When Mg5S4Se in I-4m2 is calculated with DFT (LDA), the volume is 23.1 Å³ per atom. As measured, unstrained BN (hexagonal, AA' stacking, P63/mmc) has a highest zone-centre phonon of 1367 cm⁻¹ (infrared spectroscopy). We ran rev-vdW-DF2 on hexagonal BN in P-6m2, no. 187 (ε$_{biax}$ = +1% in the (0001) plane) (remark: without LO-TO splitting) and found that its highest zone-center phonon is 1295 cm⁻¹. We ran PET-OMat-S (machine-learned potential) on trigonal Zr$_{10}$Pb$_7$ in P-31m, no. 162 (remark: without LO-TO splitting) and found that its highest zone-center phonon is 213 cm⁻¹. When GaAl2P3 in P3m1 is calculated with DFT (LDA), the volume is 19.9 Å³ per atom. When LuVHg in Fmm2 is calculated with DFT-PBEsol, the magnetic moment is 0.00 μB per atom. We ran AM05 on trigonal ZrGe$_2$SiO$_8$ in P3m1, no. 156 and found that its hole mass (harmonic mean over directions) is 2.078 m_e. When α-GaPO4 in P3121 is calculated with DFT (LDA), the electron effective mass is 0.55 electron masses. We ran DFT (r2SCAN) on orthorhombic TiSi$_2$O$_6$ in C222, no. 21 (under uniaxial strain of -2.4% in the [010] direction, other dimensions fixed) and found that its energy relative to the unstrained cell is 4.592 meV/atom and its uniaxial stress, positive in tension is -3.489 GPa. In experiments on Ba3Al2Sn2 (Immm), the volume is 35.41 Å³/atom (diffraction). We ran DFT (r2SCAN) on orthorhombic Ba$_3$Al$_2$Sn$_2$ in Immm, no. 71 and found that its volume is 36.0 Å³ per atom. As measured, Ni (bcc, Im-3m) has a saturation moment per atom of 0.52 μB (film, grown on GaAs(100), thickness up to 3.5 nm). We ran DFT-PBE on Ni in Im-3m and found that its magnetic moment is 0.57 μB per atom. When triclinic LiAgCO$_3$ in P1, no. 1 (P1 ordering, 67% unlike pairs) is calculated with PBE+D3 (remark: doubtful: it includes the strain energy of another functional's geometry), the energy relative to the P21 order with 67% unlike pairs is 7.156 meV/atom. Experiment gives In0.75Al0.25P (alloy, P63mc) a band gap of 2.05 eV (nanostructure, 300 K, cathodoluminescence). We ran GW (G0W0@PBEsol) on cubic ordered In$_{0.75}$Al$_{0.25}$P in P-43m, no. 215 (ε$_{biax}$ = +2.4% in the (001) plane) and found that its computed band gap is 1.43 eV.